First-principles data

D03 Fe₃Si, -1.6% axial strain in the [001] direction; GGA-PBEsol; density of states N(E) averaged over approximately EF ± 0.2 eV 0.914 states/eV per atom; average Fermi velocity 2.041 10⁵ m/s; degree of spin polarisation around EF 15.55 %; largest local spin magnetic moment μ_spin 2.477 μ_B; strain energy per atom 1.579 meV/atom; longitudinal stress in uniaxial tension (+) or compression (−) -2.916 GPa [measured: unstrained Fe3Si (DO3 ordered, Fm-3m): ordered moment 1.35 μB (for Fe, polarized neutron diffraction)]
monoclinic La₄N₂S₂Se (C2/m); PET-OMat-S (machine-learned potential); cell volume per atom 26.0 Å3/atom
cubic CrMn₂Ga (Fm-3m), (001) plane strained biaxially by +1.2%; PBEsol+DMFT; max. long-lived d moment (PM state) 4.097 μ_B; largest unscreened (instantaneous) d-shell local moment 4.235 μ_B
tetragonal Sr₂CaInN (P4/mmm); LAK; density of states N(E) averaged over approximately EF ± 0.2 eV 0.784 states/eV per atom
tetragonal ScMo₂Al₄ (I4/mmm); MS1; cell volume per atom 16.6 Å3/atom
trigonal LiIrS₂ (P3m1); evGW0@r²SCAN; calculated direct band gap 2.287 eV
monoclinic Cs₂ThPbS₄ (P2/m); MS0; me* 0.73 m_0
Ni8Sn (I4/mmm); GGA-PBEsol; incompressibility 210 GPa